ordered Ga₀.₇₅Al₀.₂₅Sb (space group P3m1, #156) | PBE+D3(BJ) (remark: doubtful: the gap is so narrow that the bands may be crossed or inverted) | calculated VBM–CBM gap: 0.1 eV
ordered Zn₀.₅Cd₀.₅Ga₀.₅Al₁.₅O₄ (space group R3m, #160), -0.75% (0001) biaxial strain | HSE06@PBE | calculated VBM–CBM gap: 4.6 eV
2H-elemental silicon, +1.5% (0001) biaxial strain | SCC-DFTB (tight binding) | calculated VBM–CBM gap: 1.1 eV [lab value: unstrained Si (4-layer polytype, P63/mmc): band gap 1.2 eV (optical transmission)]
barium sodium rhenium oxide (Ba₂NaReO₆) (space group Fm-3m, #225), with the lattice vectors of Ba₂InReO₆ | LAK | calculated VBM–CBM gap: 2.3 eV
beta-CoGa, with the lattice vectors of CoAl | GGA-PBE | calculated VBM–CBM gap: 0.0 eV
BaPbZr2O6 (space group Pmm2) | r²SCAN | calculated VBM–CBM gap: 3.9 eV
ordered W₀.₅Mo₀.₅GeSi (space group C2/m, #12), under biaxial strain of +1.5% in the (010) plane, other dimensions fixed | GGA-PBE | calculated VBM–CBM gap: 0.0 eV
CoF₂ (cobaltous fluoride) (space group P4₂/mnm, #136) | mBJ | calculated VBM–CBM gap: 5.9 eV
tin silicide (SnSi₂) (space group Imm2, #44) | PBE0@PBE | calculated VBM–CBM gap: 1.4 eV
intermetallic AuCuSn₂ (space group Imm2, #44), uniaxially strained by -1.5% along [010], zero transverse strain | GGA-PBEsol | calculated VBM–CBM gap: 0.0 eV
h-boron nitride, +2.4% (0001) biaxial strain | rVV10 | calculated VBM–CBM gap: 3.4 eV [lab value: unstrained BN (h-BN, P63/mmc): band gap 6.1 eV]
YInAlN3 (space group Imm2) | HSE06@PBE | calculated VBM–CBM gap: 2.4 eV
ordered AlP₀.₈Sb₀.₂ (space group Imm2, #44) | HSE06@PBE | calculated VBM–CBM gap: 1.2 eV
ordered Sc₀.₅Al₀.₅N (space group P4/mmm, #123), -1.6% (110) biaxial strain | GW (G0W0@PBEsol) | calculated VBM–CBM gap: 1.7 eV
Zr3HfO8 (space group P4/mmm) | r²SCAN | calculated VBM–CBM gap: 3.9 eV
intermetallic Ag₄PdNiSn₂ (space group Pm, #6), +1% (001) biaxial strain | revTPSS | calculated VBM–CBM gap: 0.0 eV
NaBiTe2 (space group I41/amd) | GGA-PBEsol | calculated VBM–CBM gap: 0.4 eV
ordered In₀.₅Ga₀.₅S₀.₅Te₀.₅ (space group Fmmm, #69) | r²SCAN | calculated VBM–CBM gap: 0.2 eV
Li2CuO2 (space group C2/c) | LDA | calculated VBM–CBM gap: 0.0 eV
BaSrZr2O6 (space group P4/mmm) | GGA-PBEsol | calculated VBM–CBM gap: 3.2 eV
Na₂La₂Si₃O₁₀ (space group I4/mmm, #139) | r²SCAN | calculated VBM–CBM gap: 3.4 eV
hafnium tantalum niobium carbide (HfTa₃NbC₅) (space group I4mm, #107), +1.5% (100) biaxial strain | BLYP | calculated VBM–CBM gap: 0.0 eV
rock-salt magnesium monoxide | GGA-PBE | calculated VBM–CBM gap: 4.9 eV [lab value: band gap 7.7 eV (rock salt)]
MgHgZnS3 (space group P3m1), -2.4% biaxial strain in the (0001) plane | HSE | calculated VBM–CBM gap: 2.0 eV